Ca₂Cl₃F (Pmn2₁, no. 31); WC; effective mass of electrons: 0.95 m_e
Mg₃GeSe₄ (I4̄2m, no. 121), using the Mg₃SnSe₄ cell parameters; r2SCAN; lowest q = 0 optical phonon frequency ν_opt (minus sign if imaginary): 67.10 cm-1; average high-frequency dielectric constant: 5.461; static refractive index n(0) averaged over directions: 2.337; extraordinary minus ordinary refractive index: -0.066
intermetallic Sc₄ZrZn (P4/mmm, no. 123); PBEsol; density of states within about 0.4 eV of the Fermi energy: 1.303 states/eV per atom
intermetallic Ti₃Zn₂Al (P4/mmm, no. 123); LDA; enthalpy of formation: -0.30 eV per atom
gallium iron oxide (FeGaO₃) (P6₃/mmc, no. 194); PBEsol (remark: not the ground state); volume: 10.5 Å^3/atom
Sn₄S₇Se (Cm, no. 8); HSE06+D3(BJ); calculated smallest direct gap: 1.827 eV
Fr₂Mn₂BrCl₅ (Amm2, no. 38); DD-RSH-CAM (remark: not the ground state); net magnetic moment μ: 1.00 Bohr magnetons per atom
intermetallic W₅Cu (P4/mmm, no. 123); LDA; density of states within about 0.2 eV of the Fermi energy: 0.621 states/eV per atom
intermetallic ZrNbAl (P6₃/mmc, no. 194); PBEsol; bulk elastic modulus: 138 GPa
intermetallic MgMo₂Rh₃ (P4/mmm, no. 123); optB88-vdW; density of states within about 0.2 eV of the Fermi energy: 0.666 states/eV per atom
CdZnSe₂ (cadmium zinc selenide) (I4̄2d, no. 122); WC (remark: doubtful: it includes the strain energy of another functional's geometry); enthalpy of formation: -0.61 eV per atom
Ba₂SeH₂ (I4/mmm, no. 139); PBEsol; low-frequency dielectric constant: 13.1
barium metatitanate (BaTiO₃) (Amm2, no. 38); r2SCAN; lowest q = 0 optical phonon frequency ν_opt (minus sign if imaginary): -73.77 cm-1; average high-frequency dielectric constant: 5.295; static refractive index n(0) averaged over directions: 2.301; vs experiment: refractive index = 2.395 (orthorhombic, at 589 nm, least principal value); BaTiO3 (tetragonal perovskite, P4mm): electronic permittivity = 5.3 (single crystal, ellipsometry)
intermetallic ScNiCuAl (F4̄3m, no. 216); r2SCAN; volume: 14.1 Å^3/atom
silver thioaluminate (AgAlS₂) (P3m1, no. 156); HSE06; length of lattice vector a: 3.519 Å; cell length c: 6.858 Å; calculated density: 4.492 g/cc; average distance from each atom to its closest neighbor: 2.413 Å; average distance from Al to its 6 nearest neighbors: 2.419 Å; vs experiment: a = 3.5, c = 6.84 Å (diffraction); AgAlS2 (chalcopyrite, I-42d): density = 3.94 g/cm³
MgPb₂I₆ (magnesium lead iodide) (C2/m, no. 12); v2-sregTM; calculated band gap: 2.68 eV
MgPb₂Br₅Cl (Cm, no. 8); r2SCAN+D3(BJ) (remark: doubtful: it includes the strain energy of another functional's geometry); enthalpy of formation: -1.49 eV per atom
Pb₃Sn₂Se₂Te₃ (R3m, no. 160); PBEsol (remark: doubtful: the gap is so narrow that the bands may be crossed or inverted); calculated smallest direct gap: 0.124 eV
intermetallic Pd₂Ni (I4/mmm, no. 139), +3% [001] uniaxial strain; r2SCAN (remark: without LO-TO splitting); highest optical phonon frequency at Γ: 231 cm-1
CaLaNb2O6 (R32); SevenNet-l3i5 (machine-learned potential); enthalpy of formation: -2.73 eV per atom
intermetallic AuIn₅ (P4/mmm, no. 123); HSE06; density of states within about 0.2 eV of the Fermi energy: 0.359 states/eV per atom
In₃GaSe₃S (Cm, no. 8); SevenNet-0+D3(BJ) (machine-learned potential); volume: 27.5 Å^3/atom
RuAsSe (P2₁/c, no. 14); PBE0; calculated smallest direct gap: 2.252 eV
In₂AlGaO₆ (indium aluminum gallium oxide) (Cm, no. 8); LDA; effective mass of electrons: 0.26 m_e
RbK3Tl2I6 (C2); LDA; directionally averaged hole effective mass (harmonic mean): 0.739 m_e; ΔE_mix vs. Immm K₂TlI₃ and Immm Rb₂TlI₃: 0.771 meV/atom
intermetallic TaRhNi (P6₃/mmc, no. 194); PBEsol; calculated band gap: 0.00 eV
BaZnO2 (Cmcm); PBEsol (remark: without LO-TO splitting); highest optical phonon frequency at Γ: 633 cm-1
Mg₂Si₂PAs₃ (C2, no. 5); AM05 (remark: doubtful); average high-frequency dielectric constant: 9.726; static refractive index n(0) averaged over directions: 3.119
intermetallic Rh₅Cd (P4/mmm, no. 123); r2SCAN (remark: without LO-TO splitting); highest optical phonon frequency at Γ: 232 cm-1
zinc-blende SiGe (F4̄3m, no. 216), ε_biax = -1% in the (110) plane; HSE06; calculated smallest direct gap: 2.674 eV
CaCu5-type SrPt₅; PET-OMat-S (machine-learned potential); enthalpy of formation: -0.55 eV per atom
intermetallic TiRu₂PtAl₂ (Cmmm, no. 65); PET-OMat-S (machine-learned potential); lowest q = 0 optical phonon frequency ν_opt (minus sign if imaginary): 113.9 cm-1